[DFT-HSE06] monoclinic C₂H₈CdN₂O₄Te₂ (space group P2₁/c), under 8 GPa: computed smallest direct gap = 2.992 eV, hole mass (harmonic mean over directions) = 1.323 m_e
[DFT-HSE06] V2MoO8 (space group Cmm2), -1.5% uniaxial strain along [100]: computed smallest direct gap = 2.623 eV
[evGW0@r2SCAN] CaAl2S4 (space group I422), +0.8% uniaxial strain along [100]: computed smallest direct gap = 5.595 eV; vs experiment: unstrained CaAl2S4 (Fddd): band gap = 4.83 eV (single crystal, 13 K, optical absorption)
[DD-r2SCANH] tetragonal KNaTl₂Cl₈ (space group I-4), uniaxial strain ε = -1% along [100]: computed smallest direct gap = 4.853 eV
[DD-r2SCANH] thiourea (CH₄N₂S) (space group Pnma), under 8 GPa: computed smallest direct gap = 5.086 eV
[r2SCAN0] monoclinic Al₄PAsBiSb (space group Pm): computed smallest direct gap = 1.592 eV
[GW (G₀W₀@PBE)] trigonal Cu₂GaScO₄ (space group P-3m1), lattice fixed to that of Cu₂GaAlO₄: computed smallest direct gap = 3.176 eV
[DFT (LDA)] orthorhombic SeO₂ (space group Pmc2₁), +2% (010) biaxial strain, out-of-plane dimension fixed: computed smallest direct gap = 3.713 eV
[GW (G₀W₀@r2SCAN)] KAlSe2 (space group I-42d): computed smallest direct gap = 4.520 eV
[QSGW] orthorhombic Se (space group C222₁), uniaxial strain ε = -1% along [010]: computed smallest direct gap = 2.364 eV; vs experiment: unstrained Se (P3221): smallest direct gap = 1.95 eV (at an unstated temperature)
[CAM-B3LYP] monoclinic SO₂ (space group P2₁), under 1 GPa: computed smallest direct gap = 8.073 eV
[r2SCAN0] trigonal Ba₃Ga₃Si₂SbO₁₄ (space group P321): computed smallest direct gap = 6.554 eV, median energy of the optical transitions = 13.79 eV